Computed values

At the r²SCAN level, NaLa2TaSO5 (No. 7) shows a highest zone-centre vibration of the computed cell of 735.1 cm⁻¹ and an energy of mixing from NaLa2TaO6 and NaLa2TaS6 in the P21/c structure of 35.92 meV/atom.
At the HSE level, H4SnNCl3 (R3) (remark: without LO-TO splitting) shows a highest zone-center phonon of 3477 cm⁻¹.
According to HSE, CdSiN2 (No. 119) has a formation energy of 0.55 eV per atom.
According to SevenNet-l3i5 (machine-learned potential), Gd6TeO12 (No. 148) has a formation energy of -3.06 eV per atom.
At the mBEEF level, Mn2CoGa (No. 216) shows a volume of 12.7 Å³ per atom.
At the rev-vdW-DF2 level, Nb3W5 (I-4m2) shows a density of states within about 0.2 eV of the Fermi level of 0.460 states/eV per atom.
At the HSE level, La3YAs4 (Cmmm) shows a density of states within about 0.2 eV of the Fermi level of 0.036 states/eV per atom, a shear modulus (Hill average) of 47.36 GPa, a Young's modulus (Hill average) of 116.6 GPa, a Poisson's ratio (Hill average) of 0.231, a longitudinal speed of sound in a polycrystal of 4.789 km/s and a transverse speed of sound in a polycrystal of 2.831 km/s.
At the EAM (force field) level, CuAl2-type Ta2Ni (No. 140) (-3% isotropic strain within the (001) plane) shows an energy relative to the unstrained cell of 21.20 meV/atom and a mean in-plane stress, positive in tension of -6.985 GPa.
At the WC level, KAlS2 (R-3m) shows a hole mass (harmonic mean over directions) of 0.756 m_e, a shear modulus (Hill average) of 35.44 GPa, a Young's modulus (Hill average) of 88.24 GPa, an elastic constant C11 of 111.3 GPa and an elastic constant C12 of 38.20 GPa.
At the DFT-LDA level, Co2RuSn (No. 225) shows a computed band gap of 0.00 eV.
At the WC level, TiSiC2 (No. 160) (ε_[0001] = +0.5%, uniaxial) shows an energy relative to the unstrained cell of 0.289 meV/atom and a uniaxial stress, positive in tension of 1.637 GPa.
According to SevenNet-0 (machine-learned potential), TaMoRh6 (No. 187) has a bulk modulus of 247 GPa.
At the DFT-LDA level, Se2Br (No. 12) shows a lowest optical phonon at the zone centre (negative if imaginary) of 45.88 cm⁻¹.
According to r2SCAN+SOC, Hf2Ge (No. 140) (ε_[100] = +4.5%, uniaxial) has a volume of 19.6 Å³ per atom.
At the GGA-PBEsol level, MgCN2 (No. 166) (biaxially strained by +2.25% in the (0001) plane, cell otherwise fixed) shows an energy relative to the unstrained cell of 5.780 meV/atom and a mean in-plane stress, positive in tension of 3.902 GPa.
At the r2SCAN+rVV10 level, RuPtNiSi3 (No. 160) shows a density of states within about 0.2 eV of the Fermi level of 0.592 states/eV per atom.
At the SCAN+rVV10 level, LaVO4 (No. 88) (at a pressure of 1.5 GPa) shows an enthalpy relative to the I41/amd structure of -13.33 meV/atom.
At the GGA-PBEsol level, Ga3As2Sb (No. 186) shows a volume of 24.6 Å³ per atom.
According to PET-OMat-S (machine-learned potential), TaMoNiAl (No. 216) has a bulk modulus of 184 GPa.
At the GFN1-xTB (tight binding) level, ramsdellite TiO2 (-1.2% isotropic strain within the (100) plane) shows an energy relative to the unstrained cell of 2.180 meV/atom and a mean in-plane stress, positive in tension of -2.985 GPa.
According to rSCAN, cubic BaZrO3 (ε_[001] = -2%, uniaxial) has a computed band gap of 3.69 eV. When unstrained BaZrO3 (perovskite, Pm-3m) is measured, the band gap is 5.0 eV (powder, optical spectroscopy).
According to r²SCAN, YNi3Si2 (No. 65) has a density of 6.562 g/cm³, a mean distance to the nearest neighbour of 2.446 Å, a lattice constant a of 4.901 Å, a lattice constant b of 8.564 Å, a lattice constant c of 3.872 Å and a mean distance from the Si site to its 8 nearest neighbours of 2.413 Å.
At the DFT-LDA level, RuB (No. 71) (remark: doubtful: it includes the strain energy of another functional's geometry) shows an energy relative to the P-6m2 structure of 27.20 meV/atom.
According to vdW-DF-cx, HfAlC2 (P4/mmm) has a computed band gap of 0.00 eV.